At the MACE-MPA-0 (machine-learned potential) level, ScGaNb2O8 [P-1] (2 + 2 superlattice) shows a polycrystalline shear modulus in the Voigt-Reuss-Hill approximation of 59.92 GPa, an E_VRH of 160.3 GPa, a νH of 0.337, a speed of sound (longitudinal, polycrystalline) of 6.911 km s⁻¹, a transverse wave speed cT in a polycrystalline solid of 3.424 km s⁻¹ and a Debye temperature from elastic constants of 505.4 K. At the r²SCAN+D3(BJ) level, Ru2Si [No. 62] shows a V/N of 13 Å³/atom. According to HSE06, Ba2ZrPbO6 [C2/m] has an average distance from Ba to its 12 nearest neighbors of 2.989 Å. At the PBEsol level, IrRu2Hf3 [No. 123] shows a formation energy per atom of -0.8 eV atom⁻¹. At the r2SCAN level, Ca4Cu3Ag3Ga2 [R-3m] (1 + 1 superlattice) shows a formation energy per atom of -0.3 eV atom⁻¹. At the PBEsol level, ZrTa2N [P4/nmm] shows a formation energy per atom of -1.0 eV atom⁻¹. According to r2SCAN, Ru2SiGe [P-3m1] (3 + 3 superlattice) has an electronic density of states near the Fermi level (within about 0.4 eV) of 0.211 states/eV per atom. According to r²SCAN+SOC, CuRuSc2 [No. 225] has an electronic density of states near the Fermi level (within about 0.4 eV) of 0.515 states/eV per atom. According to SevenNet-l3i5 (machine-learned potential), Al2PBi [No. 166] has a polycrystalline shear modulus in the Voigt-Reuss-Hill approximation of 24.69 GPa, an E_VRH of 65.94 GPa, an elastic tensor component C11 of 100.6 GPa, an elastic tensor component C12 of 46.47 GPa, an elastic tensor component C13 of 50.32 GPa and an elastic tensor component C33 of 106.8 GPa. According to LDA, CuBaAs [No. 63] has a calculated electronic band gap of 0.0 eV. According to vdW-DF-cx, Cu2ScZrSi2 [No. 11] (m/n superlattice, m = 1, n = 1) (remark: doubtful: it includes the strain energy of another functional's geometry) has a formation energy per atom of -0.7 eV atom⁻¹. At the r2SCAN level, SnIn2LiSr [No. 107] shows a formation energy per atom of -0.5 eV atom⁻¹. According to PBEsol, Pb2Si5Ge5 [No. 6] (m/n superlattice, m = 1, n = 1) has a V/N of 24 Å³/atom. According to v2-sregTM, Ti4GeC2P [No. 187] has an electronic density of states near the Fermi level (within about 0.4 eV) of 0.402 states/eV per atom. At the PBEsol level, AgGaS2 [P3m1] shows a formation energy per atom of -0.4 eV atom⁻¹. In experiments on AgGaS2 (I-42d), the formation enthalpy is -302.8 kJ/mol (298 K, EMF). At the PET-OMAD-S+D3(BJ) (machine-learned potential) level, a nanosheet of Sb2SSe2 (bilayer, one layer rotated by 180°, Se directly above Se) shows an interlayer binding energy Eb of the two sheets of 0.390 J/m². At the CHGNet 0.3.0 (machine-learned potential) level, RuFeK2O6 [No. 166] (m/n superlattice, m = 2, n = 2) shows a V/N of 13 Å³/atom. According to r2SCAN, CoFeTa2Zr2 [No. 89] (m/n superlattice, m = 2, n = 2) has a mass density of 10.87 g/cm³, a mean NN distance of 2.607 Å, a length of lattice vector a of 6.139 Å, a c of 10.69 Å, an average distance from Ta to its 15 nearest neighbors of 3.022 Å and an average distance from Zr to its 15 nearest neighbors of 3.111 Å. At the r2SCAN level, SrMgO4 [C2] shows a direction-averaged hole mass mh (harmonic mean) of 1.832 m_0. At the r2SCAN level, Pd2Ni2TiZr [No. 35] (m/n superlattice, m = 2, n = 2) shows a calculated electronic band gap of 0.0 eV. At the SevenNet-0 (machine-learned potential) level, InCuYTbC [No. 25] (m/n superlattice, m = 2, n = 2) shows a V/N of 20 Å³/atom. At the PBEsol+DMFT level, SnVO4 [No. 65] (m/n superlattice, m = 1, n = 1) shows a largest long-lived d-shell local moment in the paramagnetic state of 1.008 μ_B and a largest instantaneous d-electron local moment of 1.538 μ_B. At the PBEsol level, α-PbO2-type SnO2 shows a V/N of 12 Å³/atom. Experiment gives SnO2 (P42/mnm) a volume of 11.97 Å³/atom (diffraction). At the PBEsol level, YNiPtB2C [Cmmm] (2 + 2 superlattice) shows a V/N of 12 Å³/atom. According to r2SCAN, VBi2SbO8 [No. 13] (m/n superlattice, m = 2, n = 2) has a direction-averaged hole mass mh (harmonic mean) of 1.704 m_0. According to r2SCAN, RuBC [No. 25] (m/n superlattice, m = 1, n = 1) has a formation energy per atom of 0.4 eV atom⁻¹. At the r2SCAN level, InAl2PSb2 [Imm2] shows a formation energy per atom of -0.4 eV atom⁻¹. At the HSE06 level, YLaAs2Te2 [No. 11] (m/n superlattice, m = 2, n = 2) (remark: doubtful: it includes the strain energy of another functional's geometry) shows a formation energy per atom of -1.4 eV atom⁻¹. According to TM, CoRh3 [No. 221] (remark: doubtful: it includes the strain energy of another functional's geometry) has a formation energy per atom of 0.1 eV atom⁻¹. At the PBEsol level, Sn2In2SrBaH2 [No. 7] (m/n superlattice, m = 2, n = 2) shows a direction-averaged hole mass mh (harmonic mean) of 0.086 m_0. According to GLLB-SC, GeIBr [No. 164] (m/n superlattice, m = 2, n = 2) has a calculated electronic band gap of 3.4 eV. According to AM05, LaSrNO [No. 160] (remark: doubtful: it includes the strain energy of another functional's geometry) has a formation energy per atom of -2.2 eV atom⁻¹.